With HISS, we obtain for tetragonal Cu2Bi2O2SSe (space group P4mm, No. 99) a calculated minimum vertical band gap of 1.815 eV. In experiments on BiCuOS0.5Se0.5 (alloy, P4/nmm), the band gap is 0.89 eV (infrared diffuse reflectance).